According to DFT-PBEsol, In2AlP2As (P3m1) (+1.6% biaxial strain in the (0001) plane, other dimensions held) has a calculated energy gap of 0.44 eV. According to HSE12s, AsGa5N7Sb3 (P3m1) (lattice fixed to that of Ga5Al3N7As) has a calculated energy gap of 0.00 eV. According to HSEsol, S2Se2SnW (P-3m1) has a calculated energy gap of 0.00 eV. At the DFT-HSE06 level, CoMgO6Sn2 (R3) shows a calculated energy gap of 2.94 eV. At the DFT-PBEsol level, Ba2PdRuZn (Imm2) (lattice fixed to that of Ca2RuPdZn) shows a calculated energy gap of 0.00 eV. At the DFT-r2SCAN level, VRhCoPt (Pmmm) (remark: doubtful) shows a calculated energy gap of 0.00 eV. At the DFT-HSE06 level, AuCNi3 (Pm-3m) shows a calculated energy gap of 0.00 eV. At the DFT-r2SCAN level, SrCu2O2 (I41/amd) (+3% biaxial strain in the (100) plane) shows a calculated energy gap of 1.94 eV. Measurements on unstrained SrCu2O2 (I41/amd) find a band gap of 3.3 eV. According to DFT-r2SCAN, Sn2Ge2SeSTe2 (Pm) (at 3 GPa) has a calculated energy gap of 0.23 eV. According to WC, magnesium boronitride (P4/mmm) (under biaxial strain of +0.75% in the (100) plane) (remark: doubtful: the gap is so narrow that the bands may be crossed or inverted) has a calculated energy gap of 0.04 eV. At the DFT-PBEsol level, GaNiSe2 (Fdd2) shows a calculated energy gap of 0.00 eV. At the DFT-HSE06 level, ordered Ga0.6In0.4 (R-3m) shows a calculated energy gap of 0.00 eV.